Crystal & Space group & System & measured & Method & Remark & Result \\
\hline
TiMoZn4 & P4/mmm & - & - & MACE-MPA-0 (machine-learned potential) & doubtful: it relaxed to a cell whose proportions differ from the given one's by over 8% & volume 14.6 Å³ per atom \\
CuRu$_{2}$Y$_{3}$ & P4/mmm & - & - & r2SCAN & - & density 7.354 g/cm³; mean distance to the nearest neighbour 2.929 Å; lattice constant a 3.407 Å; lattice constant c 10.36 Å; mean distance from the Cu site to its 14 nearest neighbours 3.189 Å \\
chalcopyrite MgSiP$_{2}$ & - & +0.75% shear strain between [100] and [001] & unstrained MgSiP2 (chalcopyrite, I-42d): band gap 2.03 eV & DSH & - & calculated band gap 2.20 eV \\
TaMoN2 & P-6 & - & - & PBEsol & - & formation energy -0.90 eV per atom \\
HgCd$_{6}$Te$_{7}$ & R3m & - & - & HSE06 & - & calculated smallest direct gap 1.083 eV \\
ZnFeY$_{2}$C & P4/mmm & +1.2% uniaxial strain along [110] & - & r2SCAN & - & density of states within about 0.2 eV of the Fermi level 0.401 states/eV per atom; energy relative to the unstrained cell 0.918 meV/atom; uniaxial stress, positive in tension 1.379 GPa \\
HfWS$_{4}$ & P$\bar{6}$m2 & on the lattice of WMoS4 & - & LDA & - & density of states within about 0.2 eV of the Fermi level 0.166 states/eV per atom \\
Rh$_{3}$ZrB & Pm$\bar{3}$m & - & - & GAM & - & volume 14.0 Å³ per atom \\
Re3N & P-6m2 & - & - & rVV10 & - & density of states within about 0.4 eV of the Fermi level 0.434 states/eV per atom \\
SrAgZn2Si2 & P-3m1 & - & - & BEEF-vdW & - & calculated band gap 0.00 eV \\
GaMnNb & I4mm & - & - & PET-OMat-S (machine-learned potential) & - & lowest optical phonon at the zone centre (negative if imaginary) 159.8 cm⁻¹ \\
Sn$_{9}$Si & I$\bar{4}$ & - & - & PBEsol & - & transverse speed of sound in a polycrystal 2.105 km/s; elastic Debye temperature 217.2 K \\
PdAlF6 & C2/m & - & - & vdW-DF-cx & - & calculated band gap 0.00 eV \\
ZnCu$_{6}$Ge & P$\bar{6}$m2 & - & - & LDA & - & calculated band gap 0.00 eV \\
Sc3HfSn2N2 & P3m1 & - & - & WC & doubtful: it includes the strain energy of another functional's geometry & formation energy -1.38 eV per atom \\
BiLuO$_{2}$I$_{2}$ & P4mm & - & - & LDA & - & shear modulus (Hill average) 24.57 GPa; Young's modulus (Hill average) 61.02 GPa; elastic constant C11 129.0 GPa; elastic constant C12 40.30 GPa; elastic constant C13 16.41 GPa \\
SnIn$_{2}$Si$_{3}$O$_{11}$ & P1 & - & - & PBEsol & - & calculated smallest direct gap 2.300 eV \\
AlCuNiNb & F$\bar{4}$3m & - & - & HSE06 & - & density of states within about 0.2 eV of the Fermi level 0.400 states/eV per atom; mean Fermi velocity 5.201 10⁵ m/s; shear modulus (Hill average) 59.81 GPa; Young's modulus (Hill average) 161.5 GPa; elastic constant C11 220.8 GPa; elastic constant C12 158.5 GPa \\
YMnPb & P63/mmc & - & - & r2SCAN & without LO-TO splitting & highest zone-center phonon 190 cm⁻¹ \\
BaCsCO$_{3}$F & P$\bar{6}$m2 & - & - & HSE06 & doubtful: two programs disagree under PBEsol & calculated smallest direct gap 5.872 eV \\
Mo$_{3}$NbW & R3m & - & - & MACE-MPA-0 (machine-learned potential) & - & lowest optical phonon at the zone centre (negative if imaginary) 167.6 cm⁻¹ \\
W$_{3}$Hf$_{2}$CN$_{4}$ & P3m1 & - & - & r2SCAN+rVV10 & - & volume 10.7 Å³ per atom \\
cobalt iridium fluoride (CoIrF6) & R-3, No. 148 & under 3 GPa pressure & - & SevenNet-0 (machine-learned potential) & - & volume 12.1 Å³ per atom \\
LiMgVO4 & Cmcm & - & band gap 3.43 eV (powder, UV-Vis diffuse reflectance) & HSE06 & - & calculated band gap 5.02 eV \\